Zn8Se7S [F-43m]
functional: MPB, on r2SCAN with the gap of HSE06
smallest centre-to-centre separation of a waveguide pair at λ = 1550 nm: 1676 nm

triclinic Ge2SSe [P-1]
functional: r2SCAN+rVV10
magnetic moment: 0.00 μB/atom

orthorhombic B2CeOs2Rh [Cmmm]
functional: r2SCAN meta-GGA
remark: the magnetic order is undecided
largest atom-resolved magnetic moment: 0.46 Bohr magnetons
μ0M: 0.06 T
magnitude of the spin polarisation P at the Fermi energy: 50 %
lowest energy among non-FM spin configurations, referenced to FM: 6 meV per magnetic atom

orthorhombic Ni3Y4Zn [Pmm2]
functional: r2SCAN meta-GGA
shear modulus of elasticity: 22 GPa
Young's modulus (Y): 60 GPa

orthorhombic RhSc2Y [Pnma]
functional: DFT (PBEsol)
magnetic moment: 0.00 μB/atom

Ta6CN [P-31c]
functional: r2SCAN, intrinsic part, bands filled at 300 K
σSH (r2SCAN, spin ∥ spin current): 104 ħ/e S/cm
spin Hall conductivity σSH from the r2SCAN meta-GGA: -915 ħ/e S/cm

orthorhombic BaO6Pb2Sr (100) surface [Pmn21]
functional: r2SCAN meta-GGA
remark: may be polar
surface formation energy: 0.92 J/m²

tetragonal KPd4Tl6 [I-42m]
functional: r2SCAN meta-GGA
volume per atom: 24.4 Å3/atom

tetragonal HfN2Zr [P4/mmm]
functional: r2SCAN meta-GGA
magnetic moment: 0.00 μB/atom

W2BeB [Amm2], (001) surface
functional: r2SCAN meta-GGA
surface formation energy: 3.08 J/m²

cubic Ba3GaO [Pm-3m]
functional: r2SCAN+rVV10
intermediate principal plasma energy normalized to the largest: 1
α_sol (flat surface): 57 %
daylight transmittance at a film thickness of 200 nm: 0.00 %
plasmonic figure of merit −ε′/ε″ at 555 nm: 0.00
reflectance at 555 nm: 38 %
reflectance difference between polarizations at 555 nm: 0 points

trigonal HfN2Zn [P3m1], temperature: 600, carriers: electrons, doping: 19
functional: AMSET, without screening, in r2SCAN with spin-orbit coupling
AMSET-calculated electron mobility μe at 600 K: 8 cm²/Vs
Seebeck coefficient calculated with AMSET at 600 K and an electron concentration of 10¹⁹ cm⁻³: -550 uV/K
peak n-type thermoelectric power factor S²σ at 600 K from AMSET: 24.5 μW/(cm K²)

tetragonal As4Mo5 [I4/m]
functional: Meep, on r2SCAN
polarization extinction ratio (PER) of the wire grid at 365 nm: 39.0 dB
TM transmittance of the wire-grid polarizer at 365 nm: 64 %

rhombohedral Hf6NO (2-1-13) surface [R-3]
functional: r2SCAN meta-GGA
work function φ: 3.91 eV

chalcopyrite AsGa2P
functional: r2SCAN meta-GGA
volume per atom: 21.4 Å3/atom

rhombohedral N2SmTh [R-3m]
functional: the Hubbard-I limit (on PBEsol, with multiplets scaled to measurement)
f-ion valence in the Hubbard-I approximation: 3
energy to transfer an electron from the valence band to the f shell (Hubbard-I): 1.8 eV

triclinic Ba2La2MgO12Ti3 (111) surface [P1]
functional: r2SCAN meta-GGA
surface formation energy: 1.15 J/m²

rhombohedral As2CdSn2 [R-3m]
functional: r2SCAN meta-GGA
magnetic moment: 0.00 μB/atom

Pd2CuBe [P4/mmm], (102) surface
functional: r2SCAN meta-GGA
surface formation energy: 1.69 J/m²

zinc-blende CdS [F-43m]
functional: r2SCAN meta-GGA
calculated density: 4.73 g cm⁻³
decomposition energy ΔEd (compound minus competing phases): -415 meV/atom
cohesive energy: 2.81 eV atom⁻¹
lab value: density 4.82 g/cm³ (cubic); CdS (P63mc): cohesive energy 132 kcal/mol

Cu2ZnSiSeS3 [Cm]
functional: r2SCAN meta-GGA
κL along the highest-κ direction at 300 K (r2SCAN, BTE): 7.46 W/m-K

MgZrO3 [R-3], temperature: 900, bands: hse06, carriers: holes, doping: 19
functional: phonons at Γ and the response to a field (r2SCAN)
total (electronic + ionic) dielectric constant passed to AMSET: 15.2
effective polar optical phonon energy ħω_po: 81 meV

monoclinic F5K2Mo [C2/c]
functional: r2SCAN+U
calculated density: 3.18 g cm⁻³
decomposition energy ΔEd (compound minus competing phases): -2 meV/atom

orthorhombic Al5Pt3Sc2 [Cmc21]
functional: r2SCAN meta-GGA
bulk modulus: 133 GPa

BaZnOTe [P63mc]
functional: Boltzmann equation in r2SCAN
off-diagonal share of the lattice thermal conductivity at 300 K from r2SCAN Boltzmann transport: 1.30 %
r2SCAN anisotropy ratio (max/min) of the lattice thermal conductivity κL at 300 K: 2.38
lowest directional κL at 300 K (r2SCAN): 2.25 W/m-K
r2SCAN average phonon linewidth-to-frequency ratio at 300 K: 2.0 %
orientation-averaged phonon thermal conductivity at 300 K from r²SCAN Boltzmann transport calculations: 4.32 W/m-K

orthorhombic AlHo3S6 [Cmc21]
functional: HSE06 hybrid DFT
remark: 4f levels left out
calculated band gap: 3.18 eV

K4BeAs2 [R-3m]
functional: r2SCAN+rVV10
magnetic moment: 0.00 μB/atom

tetragonal BNbO4 (101) surface [I41/amd]
functional: r2SCAN meta-GGA
E_vac − E_VBM: 7.44 eV

tetragonal AgF6U [P42/mcm]
functional: r2SCAN+U
formation energy: -3.13 eV atom⁻¹

orthorhombic Co3GaMn2 [Cmmm]
functional: r2SCAN meta-GGA
largest atom-resolved magnetic moment: 3.30 Bohr magnetons
μ0M: 0.00 T
magnitude of the spin polarisation P at the Fermi energy: 0.00 %
lowest energy among non-FM spin configurations, referenced to FM: -9 meV per magnetic atom

tetragonal silver aluminum telluride [I-42d]
functional: Boltzmann equation in r2SCAN
off-diagonal share of the lattice thermal conductivity at 300 K from r2SCAN Boltzmann transport: 4.89 %
lattice thermal conductivity anisotropy ratio κ_max/κ_min at 300 K (BTE, r2SCAN): 1.05
minimum over directions of the lattice thermal conductivity κl at 300 K from r2SCAN Boltzmann transport: 1.59 W/m-K
⟨Γ/ω⟩ (phonon BTE, r2SCAN, 300 K): 2.55 %
r2SCAN direction-averaged lattice thermal conductivity κL at 300 K: 1.64 W/m-K

Sr2ScTaO6 [P21/c]
functional: r2SCAN meta-GGA
bulk modulus: 165 GPa